Ca2GaTaN4 (space group P4mm, no. 99) (on the lattice of Sr2GaTaN4) was studied in r2SCAN+rVV10, where its calculated direct gap E_g,dir equals 1.722 eV. Within B3PW91, SnSSe (space group P21/m, no. 11) (+0.8% biaxial strain in the (100) plane) is found to have a calculated direct gap E_g,dir of 2.038 eV. Within SCAN, Na2Bi2S3Se (space group Imm2) is found to have a calculated direct gap E_g,dir of 0.863 eV. LiGaCl4 (space group C2/m, no. 12) (+3% uniaxial strain along [010]) was studied in r2SCAN+D3(BJ), where its calculated direct gap E_g,dir equals 3.687 eV. Within HSE06@PBE, a two-dimensional crystal of Bi2Br3I3 (+4.8% uniaxial strain in its plane, at right angles to a shortest lattice vector, other dimensions held) is found to have a calculated direct gap E_g,dir of 3.473 eV. As measured, unstrained SiC (3C, F-43m) has a smallest direct gap of 6.0 eV (298 K). Within HSE06@PBE, 4H-SiC (+2.25% biaxial strain in the (0001) plane, other dimensions held) is found to have a calculated direct gap E_g,dir of 4.380 eV. GeSi2N4 (space group Cc, no. 9) (+1% biaxial strain in the (010) plane, other dimensions held) was studied in HSE06@PBE, where its calculated direct gap E_g,dir equals 4.495 eV. HfPtSe4 (space group C2/m, no. 12) (-1% biaxial strain in the (100) plane) was studied in HSEsol, where its calculated direct gap E_g,dir equals 1.076 eV. Within DFT (PBEsol), SrHfTa2O8 (space group Cm) is found to have a calculated direct gap E_g,dir of 3.475 eV. Ge3Si (space group P-4m2, no. 115) was studied in DFT (PBEsol), where its calculated direct gap E_g,dir equals 0.567 eV. AgLuS2 (space group R-3m, no. 166) was studied in vdW-DF, where its calculated direct gap E_g,dir equals 2.655 eV. In the lab, PbS0.5Se0.5 (alloy, Fm-3m) shows a band gap of 0.33 eV (300 K). Within B3PW91, Pb2SSe (space group C2/m) is found to have a calculated direct gap E_g,dir of 1.001 eV. Mg6S4TeSe (space group P3, no. 143) (-2.4% biaxial strain in the (0001) plane) was studied in PBE0@PBE, where its calculated direct gap E_g,dir equals 4.250 eV. A two-dimensional crystal of MoSe2 (on the lattice of MoS2) was studied in DFT (PBEsol), where its calculated direct gap E_g,dir equals 1.957 eV. Within HSE06@PBE, GaAl2InN4 (space group Pmm2, no. 25) is found to have a calculated direct gap E_g,dir of 1.842 eV. Al3As2Sb (space group P3m1) (-4.5% biaxial strain in the (11-20) plane, other dimensions held) was studied in PBE0@PBE, where its calculated direct gap E_g,dir equals 2.154 eV. CaZn2P2 (space group P-3m1) (+2% biaxial strain in the (0001) plane, other dimensions held) was studied in PBEsol0, where its calculated direct gap E_g,dir equals 2.098 eV. Within DFT (PBEsol), Mg3Zn2O5 (space group R-3m) is found to have a calculated direct gap E_g,dir of 2.384 eV. BaI2 (space group Fm-3m, no. 225) was studied in DFT (PBEsol), where its calculated direct gap E_g,dir equals 3.424 eV. Within DFT (PBE), YSi2TaO8 (space group I-4m2, no. 119) is found to have a calculated direct gap E_g,dir of 3.491 eV. MgCd4ZnTe6 (space group Cm, no. 8) (+1% biaxial strain in the (001) plane) was studied in DFT (LDA), where its calculated direct gap E_g,dir equals 0.745 eV. Within GW (G₀W₀@PBEsol), Zr2N2O (space group I4/mmm, no. 139) (at 1.5 GPa) is found to have a calculated direct gap E_g,dir of 2.995 eV. Cd6SeTe5 (space group Cm, no. 8) was studied in DFT (PBEsol), where its calculated direct gap E_g,dir equals 0.526 eV. NaLiCu2Se2 (space group P4mm, no. 99) (+1.5% uniaxial strain along [001]) was studied in PW91, where its calculated direct gap E_g,dir equals 0.267 eV. HfGeO4 (space group Cmmm) (+1.5% uniaxial strain along [010], other dimensions held) was studied in HSE06@PBE, where its calculated direct gap E_g,dir equals 3.203 eV. Measurements on Al0.5Ga1.5O3 (alloy, monoclinic beta, C2/m) find a band gap of 5.15 eV (film, XPS energy loss onset). Within HSE06@PBE, Ga3AlO6 (space group Cm, no. 8) (+3% biaxial strain in the (001) plane) is found to have a calculated direct gap E_g,dir of 4.031 eV. AlTaO4 (space group C2/m, no. 12) (-2.25% uniaxial strain along [010], other dimensions held) was studied in mBJ, where its calculated direct gap E_g,dir equals 5.771 eV. Within HSE03, NaLiNb2S6 (space group R3) is found to have a calculated direct gap E_g,dir of 1.519 eV. Within rSCAN, HfPtSSe3 (space group P3m1) is found to have a calculated direct gap E_g,dir of 1.039 eV. When C (Fd-3m) is measured, the smallest direct gap is 7.3 eV (diamond, 298 K). Within hybrid DFT (HSE06), diamond (C) is found to have a calculated direct gap E_g,dir of 6.932 eV. Within HSE06@PBE, GaAl4As5 (space group I-4, no. 82) is found to have a calculated direct gap E_g,dir of 2.186 eV. Mg2OsH6 (space group Fm-3m, no. 225) (-1.5% biaxial strain in the (111) plane) was studied in HSE06@PBE, where its calculated direct gap E_g,dir equals 4.647 eV.